Computed values

When HfReSi in P-62m is calculated with PBEsol, the average DOS within approximately ±0.2 eV of the Fermi level is 0.261 states/eV per atom. We ran vdW-DF-cx on WTeO6 in P4mm and found that its calculated electronic band gap is 0.8 eV. When rutile stannic oxide (+3% biaxial strain in the (001) plane) is calculated with MACE-MPA-0 (machine-learned potential), the lowest optical-branch frequency at the BZ center (negative for an imaginary mode) is 132.8 cm⁻¹. We ran PBE on cubic perovskite KNiF3 in Pm-3m (remark: doubtful) and found that its hole effective mass (harmonic mean over directions) is 9.023 m_0. We ran PBE on TaWMo2As4 in Pmm2 and found that its volume is 17 Å³/atom. We ran PBE on WTiV$_{2}$O$_{8}$ in Pm, no. 6 (+1.8% shear strain between [010] and [001]) and found that its average DOS within approximately ±0.4 eV of the Fermi level is 0.389 states/eV per atom, its spin polarisation in the vicinity of the Fermi level is 69.29 %, its maximum atom-resolved spin moment is 1.543 μ_B, its strain energy E$_{s}$ is 1.138 meV per atom and its shear stress component is 1.885 GPa. When CuAl3 in R-3m (+1% biaxial strain in the (11-20) plane) is calculated with PBE, the volume is 15 Å³/atom. When Li2TiO3 in C2/c is calculated with rigid-ion Morse (force field), the volume is 9 Å³/atom. We ran revTPSS on Pb3ZrTi2O9 in Pmm2 and found that its calculated electronic band gap is 2.2 eV. When TaNb$_{3}$Bi$_{4}$ in Pmm2, no. 25 (at 3 GPa) is calculated with MS2, the volume is 22 Å³/atom. When InAl$_{2}$Sb$_{3}$ in P3m1, no. 156 (+1% uniaxial strain along [0001], other dimensions held) is calculated with PBEsol (remark: without LO-TO splitting), the highest Γ-point phonon frequency is 312 cm⁻¹. We ran MACE-MPA-0 (machine-learned potential) on Pd$_{3}$Au$_{3}$Ge$_{2}$ in R$\bar{3}$m, no. 166 (at 4 GPa) and found that its volume is 16 Å³/atom. We ran WC on Fe3Co2Pd in P4/mmm and found that its net magnetization is 2.0 μB per atom. When RbKAu2 in Fm-3m is calculated with PBEsol (remark: without LO-TO splitting), the highest Γ-point phonon frequency is 108 cm⁻¹. We ran WC on MnCo$_{2}$Pt$_{3}$Ni$_{2}$ in P4mm, no. 99 (remark: doubtful: it includes the strain energy of another functional's geometry) and found that its formation energy is 0.0 eV/atom. We ran r2SCAN on SnSiO$_{4}$ in Cc, no. 9 (-1.5% uniaxial strain along [100]) and found that its calculated minimum direct band gap is 3.482 eV. When cesium manganese iodide (CsMnI$_{3}$) in P6$_{3}$/mmc, no. 194 is calculated with PBE, the net magnetization is 0.0 μB per atom. We ran LDA on calcium metaniobate (CaNb$_{2}$O$_{6}$) in Pbcn, no. 60 (+1.5% biaxial strain in the (001) plane, other dimensions held) and found that its strain energy E$_{s}$ is 3.133 meV per atom and its average in-plane stress (tensile positive) is 3.141 GPa. When AgAu$_{2}$N in P4/mmm, no. 123 (+1% biaxial strain in the (001) plane, other dimensions held) is calculated with PBEsol (remark: doubtful), the min. N–1NN distance is 2.114 Å. We ran PET-OMAD-S (machine-learned potential) on CsKPb$_{2}$I$_{6}$ in P4/mmm, no. 123 and found that its formation energy is -1.1 eV/atom. We ran PBE+D3(BJ) on HfSnSSe3 in P3m1 (-2% biaxial strain in the (0001) plane) and found that its volume is 23 Å³/atom. When HInO$_{2}$ in Pmn2$_{1}$, no. 31 (-2.4% biaxial strain in the (001) plane) is calculated with PBE, the calculated electronic band gap is 1.9 eV. As measured, HInO2 (Pmn21) has an optical gap of 3.7 eV (at an unstated temperature, by diffuse reflectance, on a powder). We ran r2SCAN on vacancy-ordered double perovskite cesium hexabromoplatinate and found that its volumetric mass density is 4.959 g cm⁻³, its average distance from each atom to its closest neighbor is 2.790 Å, its unit cell dimension a is 10.80 Å and its average Br-site bond length (first coordination sphere) is 2.495 Å. Experimentally, it has a = 10.67 Å (K2PtCl6 type). When Rb$_{2}$NbPAs in Immm, no. 71 is calculated with PBEsol, the volume is 31 Å³/atom. When C15 MgZn2 in Fd-3m (started as Fd-3m) is calculated with revTPSS (remark: doubtful: it includes the strain energy of another functional's geometry), the energy per atom referenced to the P63/mmc structure is -0.09 meV per atom. We ran LDA on IrMn in P4/mmm, no. 123 and found that its volume is 12 Å³/atom. Measurements on IrMn (P4/mmm) find a volume of 13.53 Å³/atom (diffraction). When Ga3Al2N5 in Imm2 is calculated with PBEsol (remark: doubtful), the hole effective mass (harmonic mean over directions) is 0.500 m_0. We ran PBEsol on CaSnO$_{2}$ in Pmma, no. 51 and found that its formation energy is -2.1 eV/atom. We ran PBEsol on lutetium oxyselenide (Lu$_{2}$O$_{2}$Se) in P$\bar{3}$m1, no. 164 (on the lattice of Pr2O2Se) and found that its mean bond length between the Lu site and its 4 nearest neighbours is 2.304 Å. When WC-type niobium mononitride in P$\bar{6}$m2, no. 187 (at 10 GPa) is calculated with PET-OMAD-S (machine-learned potential), the lowest optical-branch frequency at the BZ center (negative for an imaginary mode) is 534.8 cm⁻¹. We ran PET-OMAD-S (machine-learned potential) on potassium wolframate (K$_{2}$WO$_{4}$) in C2/m, no. 12 (-0.8% biaxial strain in the (001) plane) and found that its volume is 18 Å³/atom. As measured, unstrained K2WO4 (C2/m) has a volume of 18.36 Å³/atom (diffraction). When B$_{3}$As$_{2}$Sb in Imm2, no. 44 (Cm order) is calculated with PET-MAD-S 1.6 (machine-learned potential), the E − E(Imm2 ordering) is -0.001 meV per atom.